[r2SCAN meta-GGA] rhombohedral CdZn3O4 [R3m, rhombohedral] (remark: doubtful): lattice thermal conductivity in the c direction at 300 K = 6.649 W m⁻¹ K⁻¹
[rev-vdW-DF2] 2H-SnS2 [P-3m1], +1.5% shear strain between [1-100] and [0001] (remark: doubtful: the differences between the cells may be largely numerical noise or rounding): lattice thermal conductivity in the c direction at 300 K = 2.097 W m⁻¹ K⁻¹ [lab value: SnS2 (P-3m1): thermal conductivity = 3.45 W/(m K) (nanostructure, 16 nm, in the basal plane, 295 K, microfabricated thermoelectric measurement platform)]
[r2SCAN meta-GGA] rhombohedral In6AlAs6P [R3m, rhombohedral] (remark: doubtful): lattice thermal conductivity in the c direction at 300 K = 12.40 W m⁻¹ K⁻¹
[r2SCAN meta-GGA] Ag2InGaSe4 [I-42m] (remark: doubtful): lattice thermal conductivity in the c direction at 300 K = 0.817 W m⁻¹ K⁻¹
[r2SCAN meta-GGA] tetragonal NaBaAs [P4/nmm, tetragonal] (remark: doubtful: two programs disagree under PBEsol): lattice thermal conductivity in the c direction at 300 K = 1.537 W m⁻¹ K⁻¹
[r2SCAN meta-GGA] GaAlAsSb [P3m1] (remark: doubtful: two programs disagree under PBEsol): lattice thermal conductivity in the c direction at 300 K = 27.50 W m⁻¹ K⁻¹
[r2SCAN meta-GGA] LiMgSb [P63mc] (remark: doubtful: two programs disagree under PBEsol): lattice thermal conductivity in the c direction at 300 K = 5.148 W m⁻¹ K⁻¹
[rev-vdW-DF2] r-boron nitride, at 1.5 GPa (remark: doubtful: two programs disagree under rev-vdW-DF2): lattice thermal conductivity in the c direction at 300 K = 12.59 W m⁻¹ K⁻¹ [lab value: BN (hexagonal, P63/mmc) at ambient pressure: thermal conductivity = 1.7 W/(m K) (polycrystal, along c, 298 K, pyrolytic BN, textured)]
[r2SCAN meta-GGA] tetragonal MgZnO2 [P4/mmm, tetragonal], [110] axis strained uniaxially by +3% (remark: doubtful: two programs disagree under PBEsol): lattice thermal conductivity in the c direction at 300 K = 14.06 W m⁻¹ K⁻¹
[r2SCAN meta-GGA] trigonal Li2BaSe2 [P-3m1, trigonal] (remark: doubtful: two programs disagree under PBEsol): lattice thermal conductivity in the c direction at 300 K = 4.606 W m⁻¹ K⁻¹
[r2SCAN meta-GGA] trigonal Mg3Zn3S4Se2 [P3m1, trigonal] (remark: doubtful): lattice thermal conductivity in the c direction at 300 K = 6.085 W m⁻¹ K⁻¹
[GGA-PBEsol] trigonal Mg2CdO3 [P-3m1, trigonal], under biaxial strain of +1.6% in the (10-10) plane (remark: doubtful): lattice thermal conductivity in the c direction at 300 K = 5.573 W m⁻¹ K⁻¹
[r2SCAN meta-GGA] tetragonal In6As5Sb [P-4m2, tetragonal] (remark: doubtful): lattice thermal conductivity in the c direction at 300 K = 11.73 W m⁻¹ K⁻¹
[GGA-PBEsol] hexagonal Ge3Si [P-6m2, hexagonal] (remark: doubtful): lattice thermal conductivity in the c direction at 300 K = 26.94 W m⁻¹ K⁻¹
[r2SCAN+rVV10] 2H-molybdenum(IV) telluride [P63/mmc, hexagonal], [11-20] axis strained uniaxially by +2% (remark: doubtful: two programs disagree under rev-vdW-DF2): lattice thermal conductivity in the c direction at 300 K = 2.266 W m⁻¹ K⁻¹ [lab value: unstrained MoTe2 (P63/mmc): thermal conductivity = 2.5 W/(m K) (single crystal, along c, 300 K, TDTR)]
[r2SCAN meta-GGA] rhombohedral Sc3In3AlN7 [R3m, rhombohedral] (remark: doubtful): lattice thermal conductivity in the c direction at 300 K = 5.606 W m⁻¹ K⁻¹
[r2SCAN meta-GGA] CuAu-ordered GaAlAs2 [P-4m2, tetragonal], at 2 GPa (remark: doubtful: two programs disagree under PBEsol): lattice thermal conductivity in the c direction at 300 K = 44.49 W m⁻¹ K⁻¹ [lab value: Al0.5Ga0.5As (alloy, F-43m) at ambient pressure: thermal conductivity = 11 W/(m K) (alloy)]
[r2SCAN meta-GGA] trigonal BaMg2P2 [P-3m1, trigonal] (remark: doubtful: two programs disagree under PBEsol): lattice thermal conductivity in the c direction at 300 K = 5.628 W m⁻¹ K⁻¹
[GGA-PBEsol] BiScO3 [R3c] (remark: doubtful): lattice thermal conductivity in the c direction at 300 K = 3.801 W m⁻¹ K⁻¹
[GGA-PBEsol] rhombohedral Ge5SiN8 [R-3m, rhombohedral] (remark: doubtful): lattice thermal conductivity in the c direction at 300 K = 49.06 W m⁻¹ K⁻¹
[rev-vdW-DF2] hexagonal AsTeBr [P63mc, hexagonal] (remark: doubtful): lattice thermal conductivity in the c direction at 300 K = 0.800 W m⁻¹ K⁻¹
[r2SCAN meta-GGA] tetragonal Ga6P3As2Sb [P-4m2, tetragonal] (remark: doubtful): lattice thermal conductivity in the c direction at 300 K = 18.82 W m⁻¹ K⁻¹
[GGA-PBEsol] rhombohedral In7P2AsSb4 [R3m, rhombohedral] (remark: doubtful): lattice thermal conductivity in the c direction at 300 K = 6.439 W m⁻¹ K⁻¹
[r2SCAN meta-GGA] tetragonal SiS2 [I-42d] (remark: doubtful: two programs disagree under PBEsol): lattice thermal conductivity in the c direction at 300 K = 17.65 W m⁻¹ K⁻¹
[GGA-PBEsol] tetragonal AlBAs2 [P-4m2, tetragonal] (remark: doubtful: two programs disagree under PBEsol): lattice thermal conductivity in the c direction at 300 K = 23.07 W m⁻¹ K⁻¹
[r2SCAN meta-GGA] trigonal Mg2Hg3Zn3Te8 [P3m1, trigonal] (remark: doubtful): lattice thermal conductivity in the c direction at 300 K = 0.811 W m⁻¹ K⁻¹
[r2SCAN meta-GGA] tetragonal Zn4SSeTe2 [I-42m, tetragonal] (remark: doubtful): lattice thermal conductivity in the c direction at 300 K = 10.19 W m⁻¹ K⁻¹
[rev-vdW-DF2] CdI2-type hafnium(IV) sulfide (remark: doubtful: two programs disagree under rev-vdW-DF2): lattice thermal conductivity in the c direction at 300 K = 3.239 W m⁻¹ K⁻¹
[r2SCAN meta-GGA] tetragonal YBi2O4Br [P4/mmm, tetragonal] (remark: doubtful): lattice thermal conductivity in the c direction at 300 K = 1.711 W m⁻¹ K⁻¹
[GGA-PBEsol] rhombohedral Zn7S2Se3Te2 [R3m, rhombohedral] (remark: doubtful): lattice thermal conductivity in the c direction at 300 K = 6.958 W m⁻¹ K⁻¹
[GGA-PBEsol] hexagonal Ge3Sn [P-6m2, hexagonal] (remark: doubtful; metallic, and in good metals electrons carry most of the heat; the lattice part leaves out scattering by electrons, so may be too high): lattice thermal conductivity in the c direction at 300 K = 13.22 W m⁻¹ K⁻¹
[r2SCAN meta-GGA] trigonal MgZn3Se2Te2 [P3m1, trigonal] (remark: doubtful): lattice thermal conductivity in the c direction at 300 K = 6.602 W m⁻¹ K⁻¹